Within DFT-LDA, monoclinic GeO2 in Cc (-1.5% biaxial strain in the (001) plane) is found to have a calculated minimum direct band gap of 3.253 eV. Measurements on unstrained GeO2 (rutile, P42/mnm) find a band gap of 4.68 eV (10 K, optical absorption).
Within GW (G₀W₀@PBE), trigonal CdZnS2 in P3m1 (+2% uniaxial strain along [0001]) is found to have a calculated minimum direct band gap of 2.294 eV.
Within HSE, orthorhombic GeZr2O6 in C222 is found to have a calculated minimum direct band gap of 6.195 eV.
monoclinic GeSi7 in C2/m (-0.75% biaxial strain in the (010) plane) was studied in HSE06@PBE, where its calculated minimum direct band gap equals 1.184 eV.
Within PBEsol0, zinc-blende GaN in F-43m is found to have a calculated minimum direct band gap of 3.330 eV. Measurements on it find a band gap of 3.23 eV (zincblende, 298 K).
Within HSE, tetragonal BaMg2PAs in P4mm is found to have a calculated minimum direct band gap of 1.914 eV.
cubic PbSrHfZrO6 in F-43m (on the lattice of BaSrHfZrO6) was studied in SCAN, where its calculated minimum direct band gap equals 3.429 eV.
rhombohedral ScBiAl2O6 in R3 was studied in GW (G₀W₀@PBEsol), where its calculated minimum direct band gap equals 4.071 eV.
Within HSE06@PBE, hexagonal K6ZnSe4 in P6_3mc (at 1.5 GPa) is found to have a calculated minimum direct band gap of 2.619 eV.
YGaN2 in P-4m2 (+1.5% uniaxial strain along [001]) was studied in GW (G₀W₀@PBE), where its calculated minimum direct band gap equals 2.326 eV.
Within GGA-PBE, ZnTeO4 in F-43m is found to have a calculated minimum direct band gap of 0.987 eV.
Within GGA-PBE, a 2D sheet of MoSeTe (+3% uniaxial strain along a shortest lattice vector) is found to have a calculated minimum direct band gap of 1.162 eV.